1. hexagonal HfZnNiAl (P6_3mc, #186): hybrid DFT (HSE06) computed energy band gap 0.0 eV
2. rhombohedral MgHg2ZnTe4 (R3m, #160): hybrid DFT (HSE06) computed energy band gap 0.7 eV
3. hexagonal Ag2SbTe (P-6m2, #187): hybrid DFT (HSE06) computed energy band gap 0.0 eV
4. ZrIn2Al (I4/mmm), on the lattice of ZrIn2Ga: TPSS computed energy band gap 0.0 eV
5. wurtzite GaP, (11-20) in-plane biaxial strain of +3%: hybrid DFT (HSE06) computed energy band gap 1.9 eV [experiment: GaP (P63mc): band gap = 2.19 eV (nanostructure, film, 10 K, photoluminescence excitation)]
6. trigonal Sc2GaN3 (P3m1, #156): r²SCAN+SOC computed energy band gap 2.8 eV
7. Ga6Se5S (P3m1), +2.4% uniaxial strain along [1-100], other dimensions held: M11 computed energy band gap 5.9 eV
8. hexagonal FeGeN2 (P6_3/mmc, #194): SCAN computed energy band gap 0.0 eV
9. ScAuO2 (P63/mmc), +1% biaxial strain in the (0001) plane, other dimensions held: hybrid DFT (HSE06) computed energy band gap 3.1 eV
10. CrB-type YSi, -4.5% uniaxial deformation along [010]: MS2 computed energy band gap 0.0 eV [experiment: unstrained YSi (Cmcm): band gap = 0 eV (metallic, no gap)]
11. monoclinic Ca6Se3S2 (C2/m, #12): DFT (LDA) (remark: doubtful: the gap is so narrow that the bands may be crossed or inverted) computed energy band gap 0.1 eV
12. GaAl4As3P2 (R3m): hybrid DFT (HSE06) computed energy band gap 2.1 eV
13. ScSeF (C2/m), +2.25% biaxial strain in the (001) plane, other dimensions held: evGW@r²SCAN computed energy band gap 4.2 eV
14. half-Heusler TiPtGe, +1% uniaxial deformation along [001]: SOGGA11 computed energy band gap 0.9 eV
15. tetragonal PtNiAl2 (I-4m2, #119): MS-PBEl computed energy band gap 0.0 eV
16. hexagonal ScAl2B6 (P6/mmm, #191): HSE12s+SOC computed energy band gap 0.0 eV
17. tetragonal Ba2MgS2Cl2 (I4/mmm, #139): DFT-PBEsol computed energy band gap 2.6 eV
18. CuHg2AlS4 (I-4): DFT (r2SCAN) computed energy band gap 0.5 eV
19. trigonal Hf3Se2Te4 (P-3m1, #164): HSE06+D3(BJ) computed energy band gap 0.0 eV
20. Au2GaAlO4 (P-6m2): DFT (r2SCAN) computed energy band gap 0.5 eV
21. tetragonal Na2HgF5 (P4/mmm, #123): hybrid DFT (HSE06) computed energy band gap 0.0 eV
22. rhombohedral WS2, (0001) in-plane biaxial strain of +1.2%: r²SCANh computed energy band gap 1.5 eV [experiment: unstrained WS2 (3R, R3m): optical gap = 2.07 eV]
23. orthorhombic CsCuCdS2 (Cmme, #67): PBE0 computed energy band gap 3.9 eV
24. L10 TiAl, -1% uniaxial deformation along [001]: hybrid DFT (HSE06) computed energy band gap 0.0 eV [experiment: unstrained TiAl (phase not stated): band gap = 0 eV (metallic, no gap)]